DFT results

| Crystal | Symmetry | Case | Functional | Result | observed |
|---|---|---|---|---|---|
| In$_3$Ga$_2$Sb$_5$ | Cm | Zn at the Ga position ($\mathrm{Zn_{Ga}}$) (site 1 of 2), on 1 of 6 sublattice sites | DFT-r2SCAN | lattice constant a 14.96 Å; lattice constant b 4.489 Å; lattice constant c 11.06 Å; mean distance from the doped site to its 4 nearest neighbours 2.649 Å; change in volume per atom -0.357 % | - |
| In$_2$Ga$_3$AlN$_6$ | P3m1 | - | DFT-r2SCAN | lattice constant a 3.281 Å; lattice constant c 16.17 Å | - |
| BiSbSTe2 | R3m | Pb substituting for Bi, 14.3% Pb | PBE+D3(BJ) | lattice constant a 4.191 Å; lattice constant c 29.18 Å; mean distance from the doped site to its 3 nearest neighbours 2.874 Å; change in volume per atom 0.188 % | - |
| GeSi$_{14}$C | P3m1 | - | DFT-PBEsol | lattice constant a 3.750 Å; lattice constant c 24.90 Å | - |
| SiSn | R$\bar{3}$m | - | DFT-PBEsol | lattice constant a 4.176 Å; lattice constant c 21.21 Å | - |
| AlTaCSi | R3m | - | DFT-PBE | lattice constant a 3.051 Å; lattice constant c 19.82 Å | - |
| Si$_3$C | - | slab cut parallel to the (11$\bar{2}$0) plane, thickness t ≈ 8 Å | DFT-PBEsol | lattice constant a 5.731 Å; lattice constant b 6.292 Å; mean distance to the nearest neighbour 1.996 Å; height between the outermost atoms 8.005 Å | - |
| pseudocubic CdIn$_2$Se$_4$ | - | Au at the Cd position ($\mathrm{Au_{Cd}}$), on 1 of 4 sublattice sites | DFT-PBEsol | lattice constant a 5.773 Å; lattice constant c 5.856 Å; mean distance from the doped site to its 4 nearest neighbours 2.565 Å; change in volume per atom -1.352 % | - |
| orthorhombic Cd$_2$SnO$_4$ | - | - | DFT-PBEsol | lattice constant a 5.571 Å; lattice constant b 9.929 Å; lattice constant c 3.199 Å; density 7.648 g/cm³; mean distance to the nearest neighbour 2.132 Å; mean distance from Cd to its 6 nearest neighbours 2.335 Å | a = 5.546, b = 9.888, c = 3.193 Å (diffraction, on the paper's own axes) |
| Zr$_2$VCoH$_6$ | Amm2 | - | DFT-PBE | lattice constant a 4.432 Å; lattice constant b 3.576 Å; lattice constant c 10.59 Å | - |
| cubic spinel Ge$_3$N$_4$ | - | In at the Ge position ($\mathrm{In_{Ge}}$) (4-fold site), on 1 of 12 sublattice sites | DFT-PBE | lattice constant a 8.409 Å; mean distance from the doped site to its 4 nearest neighbours 2.093 Å; change in volume per atom 3.561 % | - |
| W$_2$Mo$_2$S$_3$Se$_5$ | Pm | - | PBE+D3(BJ) | lattice constant a 5.588 Å; lattice constant b 3.231 Å; lattice constant c 12.57 Å | - |
| Ge3As4 | I-43d | - | DFT-r2SCAN | lattice constant a 8.659 Å | - |
| Ce$_2$BiO$_2$ | I4/mmm | - | DFT-PBEsol | lattice constant a 3.974 Å; lattice constant c 12.77 Å; density 8.584 g/cm³; mean distance to the nearest neighbour 2.542 Å; shortest distance between two atoms 2.315 Å | a = 4.037, c = 13.746 Å (ThCr2Si2-type, powder, diffraction) |
| In3GaN4 | Cm | - | DFT-PBEsol | lattice constant a 12.65 Å; lattice constant b 3.437 Å; lattice constant c 5.970 Å; density 6.810 g/cm³; mean distance to the nearest neighbour 2.048 Å; β of the conventional cell 117.9 ° | - |
| Cd$_2$PCl | P3m1 | - | DFT-r2SCAN | lattice constant a 4.328 Å; lattice constant c 6.916 Å; density 4.310 g/cm³; mean distance to the nearest neighbour 2.541 Å; shortest distance between two atoms 2.443 Å | - |